DFT results

[r2SCAN-L] tetragonal Zn2HgMg2Te5 (space group I-4m2): conduction-band effective mass = 0.14 m0
[PBEsol+D3(BJ)] cubic SiCl4 (space group I-43m), under 1.5 GPa pressure: conduction-band effective mass = 0.87 m0
[OFR2] NbSi2 (space group Cmcm): atomic volume = 14.9 Å3/atom [observed: NbSi2 (P6222): volume 14.60 Å³/atom (diffraction)]
[r2SCAN] orthorhombic NbLa3O7 (space group Pnma), (100) plane strained biaxially by +2.4% (remark: doubtful): conduction-band effective mass = 1.53 m0
[HSE06] 2H-BaNiO3 (space group P63/mmc), +2% biaxial strain in the (0001) plane: strain perpendicular to the (0001) plane = -0.450 %
[optB86b-vdW] PdCu4Ni2 (space group P-1): density of states N(E) averaged over approximately EF ± 0.2 eV = 0.735 states/eV per atom
[r2SCAN] monoclinic AlSc3N4 (space group P21/m): atomic volume = 10.7 Å3/atom
[HSE06] BaSrAgP (space group F-43m) (remark: doubtful): calculated minimum direct band gap = 0.983 eV
[r2SCAN+D3(BJ)] cubic Kr (space group Fm-3m): atomic volume = 46.3 Å3/atom
[evGW0@r2SCAN] orthorhombic Zn3MgSTe3 (space group Amm2), +2% [100] uniaxial strain, lateral dimensions fixed: calculated minimum direct band gap = 1.785 eV
[LDA] C22H12S4 (space group P-1), at 1 GPa (remark: doubtful): conduction-band effective mass = 3.50 m0
[HSE06+D3] triclinic C18H10F6 (space group P-1), under 4 GPa pressure: length of lattice vector a = 6.530 Å, cell parameter along the b axis = 6.484 Å, c = 7.037 Å, D_calc = 1.940 g/cm3, mean nearest-neighbour (NN) spacing = 1.191 Å, minimum first-shell distance around F = 1.340 Å
[PET-OMat-S (machine-learned potential)] monoclinic BaMg2AsBi (space group Cm), Cm ordering, 61% unlike pairs: atomic volume = 31.3 Å3/atom
[SCAN] trigonal PtHfS4 (space group P-3m1): calculated bandgap = 0.93 eV
[r2SCAN] wurtzite CdS (space group P63mc): conduction-band effective mass = 0.16 m0 [observed: electron mass 0.2 m_e (0 K)]
[BLYP] orthorhombic ZnFe5 (space group Cmmm): magnetization M = 1.81 μB/atom
[r2SCAN] monoclinic MoTi3Si4 (space group Pm), (001) plane strained biaxially by -3%: length of lattice vector a = 4.807 Å, cell parameter along the b axis = 3.542 Å, c = 6.619 Å, D_calc = 5.184 g/cm3, mean nearest-neighbour (NN) spacing = 2.415 Å, minimum first-shell distance around Ti = 2.475 Å
[HSE06+D3] monoclinic CH5NO2 (space group Pc), under 4 GPa pressure: calculated minimum direct band gap = 6.054 eV
[mBJ] tetragonal Al2In2PbSrTe8 (space group P422): harmonic average of the effective mass of holes over crystal directions = 0.696 m0
[PBEsol] cubic MoO2 (space group Fm-3m): atomic volume = 9.8 Å3/atom [observed: MoO2 (P21/c): volume 10.83 Å³/atom (diffraction)]
[HSEsol+SOC] FeTi2Te4 (space group C2/m): atomic volume = 21.2 Å3/atom
[SevenNet-l3i5 (machine-learned potential)] CsCl-type PuSe: longitudinal sound velocity vl (polycrystalline) = 3.164 km s⁻¹, aggregate shear-wave velocity VS = 1.884 km s⁻¹, Debye temperature from elastic wave velocities = 215.5 K
[PBEsol] monoclinic Zn2Ni4Y3 (space group C2/m): formation energy per atom = -0.33 eV/atom
[PET-OMAD-S (machine-learned potential)] In4GaSb2As3 (space group Cm): bulk modulus K = 49 GPa